Compound & Space group & System & Theory & Remark & Result & measured \\
\hline
cubic Co$_2$PdGe & Fm$\bar{3}$m & - & PBEsol & - & net magnetic moment μ 0.62 μ_B/atom & - \\
monoclinic Y$_2$TaNbO$_8$ & C2 & +1.2% (010) biaxial strain & PBE & - & direction-averaged hole mass m$_h$ (harmonic mean) 1.834 m_e & - \\
trigonal Nb$_4$BPTe$_2$ & P$\bar{3}$m1 & +1.5% (0001) biaxial strain & PBEsol & - & electronic DOS in a window of about ±0.2 eV centered on the Fermi energy 0.562 states/eV per atom & - \\
tetragonal CdZn$_2$O$_3$ & I$\bar{4}$m2 & +0.75% (001) biaxial strain & PET-MAD-S 1.6+D3(BJ) (machine-learned potential) & - & energy relative to the unstrained structure 0.239 meV/atom; mean in-plane normal stress in the tension-positive convention 0.411 GPa & - \\
tetragonal AlGa$_2$As$_3$ & I$\bar{4}$m2 & - & WC & - & calculated E$_g$ 0.83 eV & - \\
tetragonal Sr$_3$Nb$_2$SnO$_9$ & P4/mmm & - & AM05 & doubtful: it includes the strain energy of another functional's geometry & enthalpy of formation -2.77 eV/atom & - \\
anti-CdCl2-type Cs$_2$O & - & -1.5% (0001) biaxial strain & PBEsol & - & atomic volume 33.3 Å³/atom & unstrained Cs2O (R-3m): volume 33.10 Å³/atom (diffraction) \\
NaLiCr2F8 & Immm & - & PBEsol & - & atomic volume 11.8 Å³/atom & - \\
anatase-type SnO$_2$ & I4$_1$/amd & - & PBE & - & atomic volume 14.2 Å³/atom & SnO2 (P42/mnm): volume 11.97 Å³/atom (diffraction) \\
Sc2Ge2Se5 & P-3m1 & - & LDA & - & conduction-band effective mass 0.23 m_e & - \\
tetragonal HfZr$_2$SnS$_8$ & I$\bar{4}$ & - & LDA & - & direction-averaged hole mass m$_h$ (harmonic mean) 0.501 m_e & - \\
tetragonal TlInSe2 & I4/mcm & - & PBE & - & atomic volume 29.9 Å³/atom & volume 27.77 Å³/atom (diffraction) \\
CdCl2-type NiCl$_2$ & R$\bar{3}$m & -1.5% (0001) biaxial strain & PBE+D3(BJ) & - & lowest zone-center optical phonon frequency (negative if imaginary) 170.2 1/cm & - \\
HfZrSnO6 & P3m1 & - & r²SCAN+rVV10 & - & direction-averaged hole mass m$_h$ (harmonic mean) 0.962 m_e & - \\
beta-quartz SiO$_2$ & - & - & PBE & - & calculated E$_g$ 5.66 eV & SiO2 (phase not stated): band gap 9.0 eV (300 K) \\
tetragonal HfZr$_2$TiSe$_8$ & P$\bar{4}$m2 & - & PBE & - & enthalpy of formation -0.98 eV/atom & - \\
tetragonal KNbO$_3$ & P4mm & - & PET-MAD-S 1.6 (machine-learned potential) & - & lowest zone-center optical phonon frequency (negative if imaginary) -122.2 1/cm & - \\
tetragonal CaAl$_2$ZrO$_6$ & P4/mmm & - & SevenNet-0 (machine-learned potential) & - & lowest zone-center optical phonon frequency (negative if imaginary) -231.7 1/cm & - \\
orthorhombic Ga$_6$NP$_5$ & C222 & +2.4% (001) biaxial strain & LDA & - & direction-averaged hole mass m$_h$ (harmonic mean) 0.138 m_e & - \\
trigonal InGaN$_2$ & P3m1 & +1% [11$\bar{2}$0] uniaxial strain & PBE & - & energy relative to the unstrained structure 0.773 meV/atom; uniaxial tensile stress (negative in compression) 1.836 GPa & - \\
WTe$_2$ & - & two-dimensional crystal, both in-plane lattice constants changed by +1% & HSE06@PBE & - & calculated E$_g$ 1.51 eV & - \\
monoclinic Mg$_6$CdZnO$_8$ & P2/m & +1.5% (010) biaxial strain, out-of-plane dimension fixed & vdW-DF-C09 & - & calculated E$_g$ 2.49 eV & - \\
AgS & F-43m & - & r2SCAN & - & electronic DOS in a window of about ±0.2 eV centered on the Fermi energy 0.916 states/eV per atom; mean Fermi speed 4.718 10⁵ m/s & - \\
trigonal CoNi$_2$Pd & P3m1 & - & EAM (force field) & - & C$_{44}$ 45.22 GPa; ν (Hill average) 0.337; v$_L$ (polycrystal) 4.841 km/s; transverse acoustic velocity v$_T$ in polycrystalline form 2.399 km/s; θ$_D$ from elastic constants 348.6 K & - \\